| Compound | Functional | Volume [Å3/atom] | experiment |
|---|---|---|---|
| tetragonal MoSi2 | DFT-PBEsol | 13.3 | volume = 13.42 Å³/atom (diffraction) |